C3H5N9 in P-1 (+2% biaxial strain in the (001) plane, other dimensions held) was studied in rVV10, where its E_strain equals 1.456 meV/atom and its ⟨σ∥⟩ (tension positive) equals 1.075 GPa.
Within rVV10, rock salt calcium oxide ((110) biaxial strain, ε = -3.6%) is found to have a mean atomic volume of 13.4 Å³ per atom. Experimentally, unstrained CaO (Fm-3m) has a volume of 13.97 Å³/atom (293 K, diffraction).
Ru6Nb2Ta3Hf in P4mm was studied in HISS, where its electronic DOS in a window of about ±0.4 eV centered on the Fermi energy equals 0.403 states/eV per atom.
Within PBEsol+SOC, TiCsS2 in R3m (remark: doubtful) is found to have an electronic DOS in a window of about ±0.2 eV centered on the Fermi energy of 0.497 states/eV per atom.
Within PBEsol, YBaSe2Cl in P4/mmm is found to have a bulk modulus K of 50 GPa.
Cu2Pd3 in R-3m was studied in r2SCAN, where its bulk modulus K equals 175 GPa.
Within MVS, KGeO in I4/mmm is found to have an electronic DOS in a window of about ±0.2 eV centered on the Fermi energy of 0.300 states/eV per atom.
Within evGW@r²SCAN, MoSr3O6 in C2/m is found to have a photon energy at which the absorption coefficient reaches 10 μm⁻¹ of 5.120 eV, a spectral reflectance at 589 nm of 11.58 %, a n at 589 nm of 2.032, an imaginary part of the refractive index at 589 nm of 0.000, a n at 193 nm of 1.789 and an imaginary part of the refractive index at 193 nm of 1.616.
Within HSE06, Al4In2N3Sb3 in Cm is found to have a computed Eg of 0.00 eV.
Cu15Pt in P-6m2 was studied in SevenNet-l3i5 (machine-learned potential), where its formation energy from the elements equals -0.04 eV/atom.
SnSrSe2 in Pmc21 was studied in PBEsol (remark: doubtful: the gap is so narrow that the bands may be crossed or inverted), where its computed Eg equals 0.14 eV.
AlYCu2 in Fm-3m was studied in r2SCAN (remark: without LO-TO splitting), where its maximum zone-center phonon frequency (no LO-TO splitting) equals 244 1/cm.